We ran r²SCAN on LiMg7 (P-6m2) and found that its B0 is 36 GPa.

When a Ni interstitial defect in ordered Cd0.25Zn0.75Se (No. 215) is calculated with r2SCAN, against HSE06's band edges, the donor transition level below the conduction band minimum is 0.72 eV and the deepest defect transition level, from the nearer of the VBM and CBM is 0.72 eV.

When MnNiLiO4 (No. 74) is calculated with HSE, the site magnetic moment (max.) is 2.62 μB and the volume magnetization μ0M is 0.71 T.

We ran r²SCAN on a F interstitial defect in CrP2 (No. 12) (remark: in a cell of 18 atoms) and found that its F binding energy (one added atom) is -0.24 eV and its ΔV_rel(F_i) is 21.6 Å^3.

When CaVO2 (R-3m) is calculated with HSE, the calculated E_gap is 3.34 eV.

We ran r²SCAN on Cu3TlSe2 (No. 12) and found that its magnetization M is 0.00 μB/atom.

We ran r²SCAN on the (102) surface of Ti3Hf2Ge4 (No. 14) and found that its adsorption energy of intact H2O (r²SCAN) is -1.08 eV.

We ran GGA-PBEsol on Al8Ga7PdSb16 (No. 1) and found that its E_f is -0.09 eV per atom.

We ran r²SCAN on the (112) surface of MoTa3 (No. 71) and found that its surface energy γ is 2.72 J/m².

When AlBeB (No. 216) is calculated with r²SCAN, the B0 is 146 GPa.

We ran r2SCAN+rVV10 on SnZnLi2Te4 (No. 121) (remark: with most of the surface rearranged) and found that its proportion of the equilibrium crystal habit covered by {001} faces is 11.4 %.

We ran r²SCAN on a neutral Zn-site vacancy in Al2Zn2S5 (No. 4) (Zn-rich) and found that its E_form is 4.37 eV.

We ran r²SCAN on Rh2MgS4 (No. 227) and found that its E_f is -0.89 eV per atom.

We ran the study of a defect (r2SCAN, against HSE06's band edges) on a Zn dopant on an In site in ordered In0.75Al0.25P (No. 215) and found that its dopant formation energy at mid-gap is 0.18 eV.

We ran RPBE on the (100) surface of NaCl-type LaS and found that its RPBE adsorption energy of N is 0.94 eV.

We ran DD-r2SCANH on GaSm3O6 (No. 36) (remark: 4f levels left out) and found that its calculated E_gap is 6.40 eV.

We ran r2SCAN+rVV10 on CdSe (P3221) and found that its calculated Eg (direct) is 1.08 eV. As measured, CdSe (hexagonal, P63mc) has a band gap of 1.74 eV.

When the (11-2) surface of Pr7SrCs24O24 (No. 8) is calculated with r²SCAN (remark: perhaps lowered by a distortion), the surface energy γ is 0.22 J/m².

When VTa9O25 (No. 82) is calculated with HSE, the calculated Eg (direct) is 4.18 eV and the calculated band gap with SOC is 4.06 eV.

We ran r²SCAN on Ti8ON3 (No. 12) and found that its mass density is 4.97 g/cm^3, its energy relative to competing phases is 20 meV atom⁻¹, its cohesive energy (E_coh) is 6.13 eV per atom and its density of states at the Fermi level is 0.86 per eV per atom.

When interstitial H in Sb2SiTe4 (R-3m) is calculated with r2SCAN+rVV10, against HSE06's band edges, the formation energy of interstitial H⁺ with the Fermi level at the valence band maximum is 1.03 eV.

We ran r²SCAN on the (11-1) surface of NpLa2O6 (No. 12) (on: cation) and found that its OH adsorption energy at a metal or metalloid cation site is 1.22 eV.

We ran r2SCAN+rVV10 on La2Te (I4/mmm) and found that its magnetization M is 0.00 μB/atom.

We ran r2SCAN+U on brannerite-type V2CoO6 (remark: the magnetic order is undecided) and found that its magnetization M is 0.00 μB/atom. Experimentally, it has a saturation moment per atom of 0.5 μB (powder, in a saturating field, 2 K, SQUID-VSM).

We ran HSE on NbInBa2O6 (No. 225) and found that its calculated Eg (direct) is 5.17 eV and its calculated band gap with SOC is 5.12 eV.

When WNbS4 (No. 6) is calculated with r2SCAN+rVV10, the exfoliation energy is 24.8 meV/Å² and the exfoliation energy without dispersion correction is 5.45 meV/Å².

When BaAgP (P63/mmc) is calculated with HSE, the magnetization M is 0.00 μB/atom.

When RbNb4O6 (P4/mmm) is calculated with r²SCAN, the volume is 13.1 Å³/atom.

When InMo3Te3 (P63/m) is calculated with r2SCAN+rVV10, the volume is 25.3 Å³/atom.

When MgNiAl4 (Cmcm) is calculated with r2SCAN, from the Fermi surface, the average Drude plasma frequency is 5.93 eV.

We ran r2SCAN+rVV10 on the (010) surface of HgAg2SiTe3Se (No. 8) and found that its surface energy γ is 0.44 J/m².

We ran HSE on Ca7ZnGe16O40 (P1) and found that its E_f is -2.08 eV per atom.